DFT-PBEsol run on Ga2Al3AsSb4(010) surface [Cm, monoclinic], slab thickness = 8.6 Å finished: valence band maximum below the vacuum level = 4.8 eV
DFT-HSE06 run on CdBeHg2Te4 [I-42m, tetragonal] finished: E_f = -0.4 eV per atom
PET-OMat-S (machine-learned potential) run on Y3Ir2Pd [Cmmm] finished: E_f = -0.9 eV per atom
r²SCAN+D3(BJ) run on Mg3Ga [Fmmm, orthorhombic] finished: N(E) within ~0.4 eV of EF = 0.362 states/eV per atom
MACE-MPA-0 (machine-learned potential) run on W3MoSe5Te3 [P1], neutral Se vacancy (site 2 of 5), 24-atom cell, from the pure elements (remark: doubtful: it includes the strain energy of another functional's geometry) finished: formation energy E_f = 2.3 eV
DFT-r2SCAN run on IrPt3Ge4 [Pm, monoclinic], neutral point defect V(Ge) (next to 2 Ge, 1 Ir and 5 Pt), 32-atom supercell finished: avg. 1NN radial relaxation around the defect (+ outward, − inward) = -0.028 angstrom, maximum atomic displacement in the host lattice = 0.153 angstrom
DFT-r2SCAN run on InGa2As2Sb [I-4m2], (100) surface, 8.4 Å film finished: electron affinity (EA) = 4.0 eV
DFT-r2SCAN run on Ti6TlSnC2 [Fm-3m] finished: N(E) within ~0.4 eV of EF = 0.855 states/eV per atom, Hill shear modulus = 74.17 GPa, Hill-averaged Young's modulus = 192.5 GPa, mixing enthalpy with respect to Pm-3m Ti3SnC and Pm-3m Ti3TlC = -9.738 meV atom⁻¹, isotropic Poisson ratio (VRH) = 0.297, longitudinal acoustic velocity (polycrystalline average) = 6.089 km s⁻¹
N12 run on Ca2Pt3PdZn4 [C222, orthorhombic], point defect Ag(Zn) (site 2 of 3), 1/12 substitution (remark: doubtful: it includes the strain energy of another functional's geometry) finished: substitution energy = 0.8 eV
SG4 run on TiW2AgAl5(010) surface [Fmm2, orthorhombic], slab thickness = 6.7 Å finished: N(E) within ~0.2 eV of EF = 0.847 states/eV per atom
DFT-r2SCAN run on Zn2WO4 [C2/c, monoclinic] finished: cell volume per atom = 13 A^3/atom
MS1 run on A15 trimolybdenum silicide, point defect In(Si), 25% In-doped finished: N(E) within ~0.4 eV of EF = 0.473 states/eV per atom
DFT-HSE06 run on calcium metagermanate wollastonite, point defect In(Ca) (site 3 of 3), 1/6 substitution finished: calculated maximum gap around the Fermi energy = 3.915 eV, calculated energy separation between the highest filled and lowest empty states = 0.000 eV
DFT-HSE06 run on ZrSn3S4Se4 [Cm] finished: calculated maximum gap around the Fermi energy = 0.940 eV, calculated energy separation between the highest filled and lowest empty states = 0.940 eV
r²SCAN+D3(BJ)-ATM+SOC run on Sc6Ge2PTe3(010) surface [C2/m, monoclinic], slab thickness = 11.8 Å finished: surface energy γ = 1.4 J m-2
DFT-HSE06 run on Cs2AgCuO4 [Amm2], (010) surface, 5.2 Å film finished: surface energy γ = 0.1 J m-2
DFT-PBEsol run on Y2Pt4Ge3Si [P-4m2, tetragonal] finished: N(E) within ~0.4 eV of EF = 0.479 states/eV per atom
DFT-HSE06 run on Ca3PCl3 [Pm-3m, cubic] finished: cell volume per atom = 26 A^3/atom [measured: volume = 26.22 Å³/atom (diffraction)]
optB88-vdW run on YSi3 [I4/mmm, tetragonal], point defect Ti(Y) (17-fold site), 1/8 substitution (remark: doubtful: it includes the strain energy of another functional's geometry) finished: substitution energy = 1.8 eV
r²SCAN+SOC run on ZrV3C4(11-20) surface [R-3m, rhombohedral], slab thickness = 4.5 Å (remark: doubtful: it includes the strain energy of another functional's geometry) finished: surface energy γ = 3.1 J m-2
DFT-PBEsol run on Ti3Cu [Pm-3m], V substituting for Ti, 1 in 24 finished: N(E) within ~0.4 eV of EF = 1.435 states/eV per atom
DFT-r2SCAN run on Ca5RhPd4(110) surface [P4/mmm, tetragonal], slab thickness = 5.0 Å finished: electron work function = 2.7 eV
PBEsol+D3(BJ) run on CdHgZn3Te5 [Cm], (010) surface, 4.4 Å film finished: valence band maximum below the vacuum level = 5.3 eV
rVV10 run on Zr3Pt2AuAl3 [P-62m, hexagonal] finished: N(E) within ~0.2 eV of EF = 0.527 states/eV per atom